DFT results

W3S5Se, 2D sheet by PBEsol => ΔHf -0.86 eV/atom
HfGe3Si2N8 in Pm, no. 6 by PBE => calculated minimum direct band gap 2.276 eV
1T-titanium ditelluride in P-3m1, no. 164 by LDA => DOS near EF (about ±0.2 eV) 0.479 states/eV per atom, average Fermi velocity 4.615 10⁵ m/s
CdZnSe2 in P-4m2 by AM05 => conduction-band effective mass 0.07 m0
Al2NiRu in P4/mmm, no. 123, +2% biaxial strain in the (110) plane by PBEsol => DOS near EF (about ±0.2 eV) 0.360 states/eV per atom, average Fermi velocity 5.208 10⁵ m/s, elastic strain energy 11.55 meV atom⁻¹, mean in-plane normal stress in the tension-positive convention 7.316 GPa
WSSe in P-6m2 by HSE06@PBE => calculated energy gap 1.00 eV; vs experiment: WSSe (P3m1): optical gap = 1.84 eV (film, 1 layer, photoluminescence band centre)
HgCd2Zn2S5 in R3m, +3% biaxial strain in the (0001) plane by PBE => cell parameter a 4.175 Å, unit-cell parameter c 49.14 Å, ρ_calc 4.812 g/cm3, average nearest-neighbour interatomic distance 2.465 Å, d_min(Cd–first shell) 2.559 Å, maximum first-shell bond length around cadmium 2.567 Å
In2AlN3 in Cmc21 by PBE+D3(BJ) => calculated minimum direct band gap 0.515 eV
AuCo2Ge2 in Pmma, no. 51 by PBE => ΔHf -0.07 eV/atom
bismuth ferrite in P4mm, no. 99, +3% biaxial strain in the (001) plane by LDA+U => net spin moment 0.00 Bohr magnetons per atom; vs experiment: BiFeO3 (perovskite): saturation moment per atom = 0.01 μB (in a saturating field, 5 K, weak ferromagnetism of canted antiferromagnet, epitaxial film, SQUID magnetometry)
ZrSSe in P-6m2 by PBE+D3(BJ) (remark: doubtful) => DOS near EF (about ±0.2 eV) 0.227 states/eV per atom
hexagonal rhenium diboride in P63/mmc, no. 194 by PBEsol (remark: doubtful: it includes the strain energy of another functional's geometry) => ΔHf -0.46 eV/atom
hafnium germanate in Cmmm, no. 65, -2.4% biaxial strain in the (010) plane by PBEsol => elastic strain energy 29.23 meV atom⁻¹, mean in-plane normal stress in the tension-positive convention -18.39 GPa
ZnHg2Mg3Te6 in P3m1, no. 156 by PET-OMAD-S (machine-learned potential) => ΔHf -0.51 eV/atom
SrNi2AuIn3 in Pmmn by PBE => cell parameter a 4.153 Å, cell parameter along the b axis 8.090 Å, unit-cell parameter c 8.936 Å
Al2AgTi in P4/mmm, no. 123, at 4.5 GPa by SevenNet-0 (machine-learned potential) => volume per atom 15.8 Å³/atom
Y3Sn6N11 in P4bm by PBE => volume per atom 17.8 Å³/atom
WSiC2 in Cm, no. 8 by PBEsol => DOS near EF (about ±0.4 eV) 0.339 states/eV per atom
Ga4Se3S, 2D sheet by LAK => conduction-band effective mass 0.31 m0
Nb2Ca4O9 in P-3m1, no. 164 by r2SCAN => conduction-band effective mass 0.87 m0
Mo2Se3Te in P3m1, no. 156, +1.2% biaxial strain in the (0001) plane by PBE+D3(BJ) (remark: doubtful) => static dielectric constant ε0 16.5
SnReS2Se2 in P2/m by rev-vdW-DF2 => DOS near EF (about ±0.2 eV) 0.583 states/eV per atom
niobium in Im-3m, no. 229 by PBEsol => ρ_calc 8.842 g/cm3, average nearest-neighbour interatomic distance 2.830 Å, cell parameter a 3.268 Å, average distance from the Nb site to its 8 nearest neighbors 2.830 Å; vs experiment: density = 8.57 g/cm³ (bc cubic, 293 K), a = 3.301 Å (bcc, 298 K)
TiNi4GeO8 in F-43m, no. 216, +1.5% biaxial strain in the (111) plane by PBEsol => highest spin magnetic moment among all atomic sites 1.521 μB, elastic strain energy 3.912 meV atom⁻¹, mean in-plane normal stress in the tension-positive convention 4.259 GPa